DFT results

Formula; Symmetry; System; Functional; Remark; Result; experiment
SiGeN2O; Cc; under uniaxial strain of +2% in the [100] direction; GGA-PBE; -; atomic volume 13.3 Å³/atom; -
SiGe3O8; C2; under uniaxial strain of +1% in the [010] direction; r²SCAN; -; "largest O–ligand distance in the first coordination shell 1.750 Å; average strain perpendicular to the loading direction -0.195 %"; -
CoNiO2; P2/m; (001) biaxial strain, ε = +1.2%; LDA; doubtful; density of states within about 0.4 eV of the Fermi energy 0.999 states/eV per atom; -
Heusler TiAlRu2; Fm-3m; -; r²SCAN; -; atomic volume 13.9 Å³/atom; -
Fe2Pt3AuNi2; Pmm2; -; SCAN; -; magnetic moment 1.22 μ_B/atom; -
alpha-silicon nitride; P31c; (10-10) biaxial strain, ε = +2.4%; HSE06@PBE; -; theoretical minimum direct band gap 6.071 eV; unstrained Si3N4 (P31c): optical gap = 5.6 eV (powder, diffuse reflectance edge)
cubic barium tin oxide; Pm-3m; -; GGA-PBE; -; atomic volume 14.6 Å³/atom; volume = 13.87 Å³/atom (diffraction)
CdPtH6; R-3; -; GGA-PBE; -; effective mass of electrons 0.32 m_0; -
Pb4ZnS4Se; Cm; -; GGA-PBEsol; -; atomic volume 25.6 Å³/atom; -
GeSc2Te4; I-4m2; -; MACE-MPA-0 (machine-learned potential); -; atomic volume 29.6 Å³/atom; -
GaVC2; P3m1; under uniaxial strain of -0.75% in the [0001] direction; MACE-MPA-0+D3(BJ) (machine-learned potential); -; "E_strained − E_unstrained 0.365 meV atom⁻¹; uniaxial tensile stress (negative in compression) -1.317 GPa"; -
WNbO4; P-421m; -; GGA-PBEsol; -; theoretical band gap 0.00 eV; -
zinc tin nitride; Pca21; -; GGA-PBE; -; atomic volume 14.1 Å³/atom; -
MgHfFe2Pt2; Imm2; (001) biaxial strain, ε = +2%; GGA-PBE; -; atomic volume 16.1 Å³/atom; -
CrMoN2; P3m1; (0001) biaxial strain, ε = -0.5%; PET-OMat-S (machine-learned potential); -; "E_strained − E_unstrained 0.855 meV atom⁻¹; mean biaxial stress (tension positive) -3.110 GPa"; -
Pt2Si3; P63/mmc; (0001) biaxial strain, ε = +2.4%; PET-MAD-S 1.6 (machine-learned potential); -; atomic volume 16.5 Å³/atom; -